{"formula": "MgPo", "sg": "F4̄3m", "xc": "HSE", "calculated bandgap [eV]": 1.88}
{"formula": "Al₆ClFNa₄O₂₄Si₆Tl₄", "sg": "P23", "case": "temperature: 300", "xc": "Boltzmann equation in PET-MAD, on a structure that the potential relaxed and DFT didn't", "relative coherence contribution to the lattice thermal conductivity at 300 K (BTE, machine-learned potential) [%]": 66.05, "4ph share of the total scattering rate of heat-carrying phonons at 300 K (phonon BTE with an ML potential) [%]": 11.0, "phonon MFP at 50% of cumulative κL at 300 K from the Boltzmann transport equation with an MLIP [nm]": 1.1, "κ_lat (a axis, 300 K, MLIP-BTE) [W m-1 K-1]": 0.98, "BTE-calculated LTC along the b axis at 300 K using a machine-learning force field (MLFF) [W m-1 K-1]": 0.98, "κL,c(300 K) from MLIP + phonon BTE [W m-1 K-1]": 0.98}
{"formula": "MgO₆SrTe₂", "sg": "P2₁/c", "xc": "r²SCAN", "largest principal value of the r2SCAN BTE lattice thermal conductivity tensor at 300 K [W m-1 K-1]": 1.53}
{"formula": "Ni5Be4Si2", "sg": "P-3m1", "case": "(0001) surface, no spin", "xc": "r²SCAN", "surface formation energy [J/m^2]": 1.83}
{"formula": "AlSi2As", "sg": "R3m", "xc": "DD-r²SCANH with spin-orbit coupling", "smallest vertical gap relative to the band gap Eg, both from DD-r2SCANH [eV]": 0.95}
{"formula": "Ag₂GeMgTe₄", "sg": "I4̄", "xc": "r²SCAN+rVV10", "E_f [eV/atom]": -0.29}
{"formula": "STl₂", "sg": "P6₃/mmc", "measured": "STl2 (R-3): formation enthalpy -22.7 kcal/mol (298 K)", "xc": "optB86b-vdW", "E_f [eV/atom]": -0.34}
{"formula": "Na₅S₄V", "sg": "Pbca", "case": "temperature: 300", "xc": "r²SCAN", "fractional four-phonon contribution to the inverse lifetime of heat-carrying phonons at 300 K from Boltzmann transport theory at the r2SCAN level [%]": 7.1, "MFP below which phonons contribute 50% of κ_lat at 300 K (r²SCAN, BTE) [nm]": 31.2}
{"formula": "Cs2PbGe", "sg": "I41/a", "case": "(112) surface", "xc": "r²SCAN", "VBM depth below vacuum [eV]": 1.78}
{"formula": "P₆PtRu", "sg": "Pn3̄", "xc": "r²SCAN+rVV10", "ρ [g/cm³]": 6.14, "energy relative to the most stable decomposition products [meV/atom]": 24, "cohesive energy per atom [eV/atom]": 4.87}
{"formula": "Pr3Os", "sg": "Pnma", "xc": "r²SCAN", "volume per atom [Å3/atom]": 30.4}
{"formula": "MgMnSe2", "sg": "P-4m2", "case": "(113) surface", "xc": "r²SCAN", "surface formation energy [J/m^2]": 0.66}
{"formula": "Tl2NiMnO6", "sg": "P21/c", "xc": "r²SCAN+U", "maximum atomic magnetic moment μ_max [μ_B]": 2.77, "μ0M [T]": 0.53, "magnetic energy difference ΔE = E_other − EFM (lowest-energy other order) [meV per magnetic atom]": 14}
{"formula": "Al₄F₂₄LiNa₁₁", "sg": "R3̄", "xc": "r²SCAN", "clamped-ion dielectric permittivity ε(∞)": 1.85, "frequency of the lowest Γ-point optical mode [cm-1]": -59, "highest optical phonon frequency for q → 0 including the nonanalytic term [cm-1]": 691}
{"formula": "BeCo₂N₂", "sg": "Pm", "xc": "r²SCAN", "net magnetic moment μ [Bohr magnetons per atom]": 0.00}
{"formula": "Bi₂O₇Ti₂", "sg": "Cc", "measured": "Bi2O7Ti2 (Fd-3m): band gap 3.0 eV", "xc": "r²SCANh", "calculated minimum direct band gap [eV]": 3.70, "calculated Eg (with SOC) [eV]": 3.60, "ρ [g/cm³]": 7.30, "energy relative to the most stable decomposition products [meV/atom]": 24}
{"formula": "B₇C₁₁Ca₃", "sg": "Amm2", "xc": "r²SCAN", "ρ [g/cm³]": 2.24, "cohesive energy per atom [eV/atom]": 6.62, "N(EF) [per eV per atom]": 0.215}
{"formula": "HfPt2Be8", "sg": "R3m", "xc": "GGA-PBEsol", "net magnetic moment μ [Bohr magnetons per atom]": 0.00}
{"formula": "PtI2", "sg": "Pnnm", "xc": "r²SCAN", "bulk modulus [GPa]": 11}
{"formula": "Ag₂NPdV₂", "sg": "P3̄m1", "xc": "r²SCAN", "ρ [g/cm³]": 9.00, "cohesive energy per atom [eV/atom]": 4.54, "N(EF) [per eV per atom]": 0.498}
{"formula": "Al₃InSb₄", "sg": "P4̄3m", "xc": "r²SCAN+rVV10", "bulk modulus [GPa]": 54}
{"formula": "δ-H₂Zr", "measured": "H2Zr (I4/mmm): volume 9.09 Å³/atom (diffraction)", "xc": "r²SCAN", "volume per atom [Å3/atom]": 9.2}
{"formula": "FeCo4Al3", "sg": "P4/mmm", "xc": "r²SCAN", "bulk modulus [GPa]": 192}
{"formula": "Ba₂CsO₈TlV₂", "sg": "P2₁", "xc": "HSE", "calculated minimum direct band gap [eV]": 5.14, "calculated Eg (with SOC) [eV]": 4.86}